DFT results

| formula | space group | system | method | remark | result | experiment |
|---|---|---|---|---|---|---|
| orthorhombic chromium(VI) oxide | Ama2, No. 40 | - | r2SCAN+rVV10 | - | ρ$_{calc}$ 3.02 g/cm3; energy above the lowest-energy combination of other phases 42 meV/atom; cohesive energy 4.73 eV atom⁻¹ | density 2.74 g/cm³, cohesive energy 1733.6 kJ/mol (298.15 K, atomisation enthalpy at 298 K) |
| monoclinic PtSiSb | P2$_{1}$/c, No. 14 | - | DFT (r2SCAN) | - | ρ$_{calc}$ 9.69 g/cm3; cohesive energy 4.81 eV atom⁻¹ | - |
| orthorhombic Mg$_{2}$VN$_{3}$ | Cmc2$_{1}$, No. 36 | - | r2SCAN with independent particles and HSE06's gap, where absorption reaches 1 per μm | by direct transitions alone, 0.38 eV above the indirect gap | absorption onset (α = 1 μm⁻¹) 3.44 eV | - |
| hexagonal ε-niobium mononitride | - | - | phonons alone in PBEsol, at 300 K | - | electronic mean free path ℓ at T = 300 K 17.9 nm | - |
| monoclinic RbNbWO$_{6}$ | P2, No. 3 | - | DFT (r2SCAN) | - | ρ$_{calc}$ 6.12 g/cm3; energy above the lowest-energy combination of other phases 31 meV/atom; cohesive energy 6.16 eV atom⁻¹ | - |
| BaZnSb2 | I4/mmm | - | DFT (r2SCAN) | - | fraction of incident solar radiation absorbed by a flat surface 54 %; LSPR quality factor −ε′/ε″ (λ = 633 nm) 0.00; reflectance R at λ = 633 nm 27 %; daylight transmittance at a film thickness of 10 nm 51 %; reflectivity difference ΔR between polarisations at λ = 633 nm 13 points | - |
| monoclinic NaLiZnCl$_{4}$ | Pc, No. 7 | - | r2SCAN, of the electrons alone, at long wavelengths | - | optical birefringence 0.014; index of refraction (n) 1.562 | - |
| tetragonal CuPH | P4/nmm, No. 129 | - | DFT (r2SCAN) | - | α²F-weighted log-average phonon energy from r2SCAN 19.9 meV; clean-limit London penetration depth (r2SCAN) 47 nm; clean-limit coherence length (r2SCAN) 5468 nm; r2SCAN product λ⟨ω²⟩ of EPC constant and mean square phonon frequency 435 meV² | - |
| cubic Rb$_{2}$ScGaF$_{6}$ | Fm$\bar{3}$m, No. 225 | - | r2SCAN+rVV10 | - | mean atomic volume 17.6 A^3/atom | - |
| monoclinic Li$_{3}$PO$_{2}$S$_{2}$ | Pc, No. 7 | - | r2SCAN+rVV10 | - | mean atomic volume 13.8 A^3/atom | - |
| hexagonal LaIr$_{3}$Si$_{2}$ | P6/mmm, No. 191 | - | DFT (r2SCAN) | - | ρ$_{calc}$ 12.72 g/cm3; energy above the lowest-energy combination of other phases 25 meV/atom; cohesive energy 6.78 eV atom⁻¹; N(E$_{F}$) 0.31 per eV per atom | - |
| RbMo2SbO8 | C2/c, no. 15 | - | r2SCAN+rVV10 | - | ρ$_{calc}$ 5.34 g/cm3; energy above the lowest-energy combination of other phases 27 meV/atom; cohesive energy 5.24 eV atom⁻¹ | - |
| trigonal zirconium diselenide | P$\bar{3}$m1, No. 164 | - | AMSET (r2SCAN's bands fitted to HSE06's, with spin-orbit coupling) | - | AMSET-calculated electron mobility μ$_{e}$ at 300 K 46 cm2/V·s; (S²σ)_max (n-type, T = 300 K, AMSET) 35.8 μW/(cm K²); n-type Seebeck coefficient S (10¹⁹ cm⁻³, 300 K, AMSET) -315 uV/K; electron conductivity σ$_{n}$ at 300 K (10¹⁹ electrons/cm³, AMSET) 113 S/cm; maximum n-type thermoelectric figure of merit at 300 K for an assumed κ$_{L}$ 0.60; electron mobility μ$_{e}$ at 300 K along the second-highest-mobility axis (AMSET) 57 cm2/V·s | - |
| Ca3WO6 | P21/c | - | hybrid DFT (HSE06) | - | high-frequency dielectric constant 3.79; lowest zone-center optical phonon frequency 77 1/cm; maximum phonon frequency ω$_{max}$ at Γ (with NAC) 830 1/cm | - |
| hexagonal SrPd$_{3}$Zn$_{2}$ | P6/mmm, No. 191 | at: L | PBEsol, harmonic | - | softest optical mode frequency at q = 0 in GGA-PBEsol (negative if unstable) 52 1/cm; highest Γ-point phonon frequency without LO-TO splitting (PBEsol) 258 1/cm; lowest phonon frequency at cell-doubling q-points (PBEsol, negative if imaginary) 34 1/cm; PBEsol minimum phonon frequency ω$_{min}$ (negative if imaginary, otherwise set to 0) 0 1/cm; highest phonon frequency calculated with PBEsol 278 1/cm; average phonon frequency (PBEsol) 138 1/cm | - |
| rhombohedral EuTaN$_{2}$ | R$\bar{3}$m, No. 166 | - | DFT (r2SCAN) | - | calculated band gap E$_{g}$ 0.00 eV | - |
| Ca2Mg2Hg | I4/mmm | - | DFT (r2SCAN) | - | net magnetic moment μ 0.00 Bohr magnetons per atom | - |
| SmAg2In | Fm-3m | - | DFT (r2SCAN) | - | mean atomic volume 21.7 A^3/atom | volume 21.45 Å³/atom (diffraction) |
| PbSnI4 | Pmc21 | - | hybrid DFT (HSE06) | - | calculated minimum direct energy gap 2.57 eV; calculated band gap in the presence of spin-orbit coupling 1.99 eV | - |
| BaBiS2I | P212121 | - | DFT (r2SCAN) | - | mean atomic volume 33.7 A^3/atom | - |
| tetragonal germania | P4$_{1}$2$_{1}$2, No. 92 | - | hybrid DFT (HSE06) | - | calculated minimum direct energy gap 5.43 eV | GeO2 (rutile, P42/mnm): band gap 4.68 eV (10 K, optical absorption) |
| triclinic Al(N$_{3}$)Cl$_{2}$ | P$\bar{1}$, No. 2 | - | r2SCAN+rVV10 | without LO-TO splitting | highest Γ-point phonon frequency 2301 1/cm | - |
| HfTi2S6 | P21/m | - | DFT (r2SCAN) | - | net magnetic moment μ 0.00 Bohr magnetons per atom | - |
| cubic Ca$_{3}$AsCl$_{3}$ | Pm$\bar{3}$m, No. 221 | - | r2SCAN+rVV10 | - | wavenumber of the softest optical phonon 74 1/cm; Reststrahlen band width (Re ε < 0) within 30–330 cm⁻¹ 93 1/cm | - |
| Li2C2O4 | P21/c | - | HSE06+D3 | - | calculated band gap E$_{g}$ 5.15 eV | - |
| orthorhombic antimony sulfide iodide | Pnma, No. 62 | - | HSE06+D3 | - | ΔE$_{f}$ -0.36 eV atom⁻¹ | SbSI (phase not stated): formation enthalpy -0.367 eV/atom (vapour pressure measurement) |
| orthorhombic Ba$_{2}$ZnAs$_{2}$ | Ibam, No. 72 | - | r2SCAN+rVV10 | - | net magnetic moment μ 0.00 Bohr magnetons per atom | - |
| trigonal SrZn$_{2}$P$_{2}$ | P$\bar{3}$m1, No. 164 | - | DFT (r2SCAN) | - | mean atomic volume 20.5 A^3/atom | - |
| BaPd2Cd | R-3m | no spin | DFT (r2SCAN) | - | ΔE$_{f}$ -0.57 eV atom⁻¹ | - |
| cubic yttrium oxyfluoride | F$\bar{4}$3m, No. 216 | - | DD-r2SCANH with spin-orbit coupling | - | DD-r²SCANH E$_{g}$(min. direct) − E$_{g}$(fundamental) 0.04 eV | - |
| LaY2IrCl3 | P21/m | - | DFT (r2SCAN) | - | ΔE$_{f}$ -1.86 eV atom⁻¹ | - |
| cubic ScWTcOs | F$\bar{4}$3m, No. 216 | - | r2SCAN, harmonic | - | r2SCAN frequency of the lowest optical mode at Γ (negative values denote imaginary frequencies) 149 1/cm; r2SCAN maximum zone-center phonon frequency without the nonanalytic correction 297 1/cm; lowest r2SCAN vibrational frequency among modes that double the unit cell (negative for an imaginary mode) 115 1/cm; largest imaginary phonon frequency (r2SCAN, given as negative, 0 if none) 0 1/cm; phonon cutoff frequency from r2SCAN 329 1/cm; r2SCAN phonon frequency averaged over all modes 195 1/cm | - |